Task: estimate the PET-OMAD-S (machine-learned potential) result for orthorhombic ordered In<sub>0.8</sub>Al<sub>0.2</sub>P<sub>0.8</sub>Sb<sub>0.2</sub> (Imm2).
Answer: atomic volume 25.9 Å3/atom

Task: estimate the B1WC result for wurtzite CdTe (P6<sub>3</sub>mc) (remark: without LO-TO splitting).
Answer: ω<sub>max</sub>(Γ) 150 cm-1
In the lab, CdTe (F-43m) shows a highest zone-centre phonon of 141 cm⁻¹ (Raman scattering).

Q: What does DFT-HSE06 give for rhombohedral ordered Mg<sub>0.4</sub>Zn<sub>0.6</sub>S<sub>0.2</sub>Se<sub>0.8</sub> (R3m)?
A: The wavenumber of the lowest-lying optical phonon at the Brillouin zone centre (negative if imaginary) is 37.51 cm-1.

Q: What does HSE06+D3(BJ) give for monoclinic Sn<sub>2</sub>HfSe<sub>4</sub>Te<sub>2</sub> (C2/m) (remark: doubtful: it includes the strain energy of another functional's geometry)?
A: The enthalpy of mixing ΔH<sub>mix</sub> from the C2/m end members Hf<sub>3</sub>Se<sub>4</sub>Te<sub>2</sub> and Sn<sub>3</sub>Se<sub>4</sub>Te<sub>2</sub> is -0.281 meV atom⁻¹.

Q: What does DFT-PBEsol give for BaAu2SiTe4 (I222)?
A: The atomic volume is 31.1 Å3/atom.

Task: estimate the DFT-r2SCAN result for orthorhombic Bi<sub>2</sub>SiO<sub>5</sub> (Cmc2<sub>1</sub>).
Answer: calculated minimum direct band gap 3.308 eV

Q: What does DFT-r2SCAN give for monoclinic Sr<sub>6</sub>S<sub>5</sub> (C2/m)?
A: The heat of formation is -2.22 eV per atom.

Task: estimate the r2SCAN+D4 result for alpha-B (R-3m) (+2.4% isotropic strain within the (0001) plane).
Answer: atomic volume 7.5 Å3/atom
Measurements on unstrained B (R-3m) find a volume of 7.32 Å³/atom (diffraction).